Task: estimate the HSE06 hybrid DFT result for lead hafnium oxide (PbHfO₃) (I4/m).
Answer: theoretical lowest direct bandgap 3.446 eV
As measured, PbHfO3 (perovskite, Pbam) has a band gap of 3.4 eV (optical measurement).

Q: What does DFT (PBE) give for potassium sodium titanium fluoride (KNaTiF₆) (F4̄3m)?
A: The εs is 6.7.

Q: What does DFT-LDA give for vanadium molybdenum nitride (VMoN₂) (P4/mmm)?
A: The electronic density of states near the Fermi level (within about 0.2 eV) is 0.870 states/eV per atom, the average electron speed at the Fermi level is 3.766 10⁵ m/s and the largest atomic spin magnetic moment is 0.000 Bohr magnetons.

Q: What does DFT (PBEsol) give for Nb₂CN (R3̄m) ((101̄0) in-plane biaxial strain of +2%)?
A: The lattice parameter c is 15.64 angstrom, the mass density is 7.913 g cm⁻³, the average nearest-neighbor distance is 2.188 angstrom, the shortest C–X distance (X in the first shell) is 2.161 angstrom, the longest C–X distance (X = first-shell neighbor) is 2.183 angstrom and the (101̄0) out-of-plane strain is -1.347 %.

Q: What does DFT (PBEsol) give for Bi₂O₂Se (I4/mmm) ((110) in-plane biaxial strain of +2.4%)?
A: The elastic strain energy is 9.935 meV per atom and the average in-plane stress (tensile positive) is 3.658 GPa.

Q: What does r2SCAN meta-GGA give for Sn2GeSi (P-4m2) (remark: doubtful: the gap is so narrow that the bands may be inverted)?
A: The average electron effective mass is 0.02 m0.

Task: estimate the r2SCAN+rVV10 result for RuIrO4 (P-421m) (-3% biaxial strain in the (110) plane).
Answer: electronic density of states near the Fermi level (within about 0.4 eV) 0.444 states/eV per atom

Task: estimate the r2SCAN meta-GGA result for manganese lead tin oxide (Mn₂Pb₂SnO₈) (C2).
Answer: largest atomic spin magnetic moment 1.800 Bohr magnetons

Q: What does r2SCAN+rVV10 give for lead zirconium titanium oxide (Pb₂ZrTiO₆) (Pmm2)?
A: The E_form is -2.67 eV atom⁻¹.

Q: What does HSE06 hybrid DFT give for barium manganese oxide (Ba₃Mn₂O₈) (R3̄m)?
A: The largest atomic spin magnetic moment is 1.785 Bohr magnetons.

Task: estimate the DFT-LDA result for zirconium chloride (ZrCl₃) (P6₃/mcm) (uniaxial strain ε = +1.5% along [11̄00]) (remark: doubtful).
Answer: electronic density of states near the Fermi level (within about 0.2 eV) 0.412 states/eV per atom

Task: estimate the DFT (PBEsol) result for lithium tungsten oxide (Li₂W₂O₇) (P1̄) ((001) in-plane biaxial strain of +1%) (remark: doubtful: two programs disagree under PBEsol).
Answer: harmonic mean of the directional hole effective masses 5.181 m0

Q: What does DFT-LDA give for fluorite-type CoSi₂?
A: The C44 is 97.20 GPa.
When it is measured, the C44 is 84 GPa (single crystal, 298 K, ultrasonic).

Q: What does r2SCAN meta-GGA give for zinc-blende CdSe (under +0.75% shear between [001] and [110])?
A: The theoretical lowest direct bandgap is 1.007 eV.
When unstrained CdSe (sphalerite, F-43m) is measured, the band gap is 1.7 eV (300 K, direct).

Q: What does rev-vdW-DF2 give for fcc Mo?
A: The atomic volume is 15.8 Å³/atom.
Measurements on Mo (Im-3m) find a volume of 15.59 Å³/atom (diffraction).

Q: What does r2SCAN+D3(BJ) give for Zn3Cu2O4Cl2 (I4/mmm)?
A: The atomic volume is 11.9 Å³/atom.

Q: What does DFT (PBE) give for tantalum niobium oxide (TaNbO₅) (Pm) (under uniaxial strain of +3% in the [001] direction, other dimensions fixed)?
A: The elastic strain energy is 11.37 meV per atom and the uniaxial tensile stress (negative in compression) is 8.615 GPa.

Q: What does HSE06@PBE give for strontium calcium fluoride (SrCa₂F₆) (P3̄m1)?
A: The theoretical band gap is 9.25 eV.

Task: estimate the DFT (PBEsol) result for a sheet of NbMoO4.
Answer: a-axis length 2.871 angstrom, b-axis lattice constant 4.981 angstrom, average nearest-neighbor distance 2.026 angstrom, out-of-plane distance between the outermost atoms 2.372 angstrom, shortest Nb–X distance (X in the first shell) 2.042 angstrom and longest Nb–X distance (X = first-shell neighbor) 2.068 angstrom

Q: What does DFT-LDA give for LaIr2 (Fd-3m) (remark: doubtful)?
A: The electronic density of states near the Fermi level (within about 0.2 eV) is 0.556 states/eV per atom.

Task: estimate the DFT-LDA result for scandium cobalt telluride (Sc₆CoTe₂) (P6̄2m) (uniaxial strain ε = -0.5% along [0001]).
Answer: electronic density of states near the Fermi level (within about 0.2 eV) 1.258 states/eV per atom

Q: What does SevenNet-l3i5 (machine-learned potential) give for hexagonal Laves phase TiFe₂ ((0001) in-plane biaxial strain of -3%)?
A: The atomic volume is 11.9 Å³/atom.
In the lab, unstrained TiFe2 (P63/mmc) shows a volume of 12.89 Å³/atom (diffraction).

Task: estimate the DFT (PBE) result for the Mn-Pt compound MnPt (Pm3̄m) (remark: not the ground state; without LO-TO splitting).
Answer: highest Γ-point phonon frequency 192 1/cm

Q: What does DFT (PBE) give for fcc Ni?
A: The C12 is 159.2 GPa, the C44 is 130.7 GPa, the largest atomic spin magnetic moment is 0.643 Bohr magnetons, the Hill-averaged Poisson ratio is 0.293, the longitudinal acoustic velocity (polycrystalline average) is 6.036 km s⁻¹ and the isotropic aggregate VS is 3.264 km s⁻¹.
Measurements on it find a C12 of 150 GPa (rounded values), a C44 of 118.5 GPa (298 K), an ordered moment of 0.6 μB (for Ni, reduced to saturation at 0 K), a Poisson's ratio of 0.32 (fcc, polycrystal), a longitudinal speed of sound of 5.81 km/s (298 K) and a transverse speed of sound of 2990 m/s (polycrystal, unmagnetized).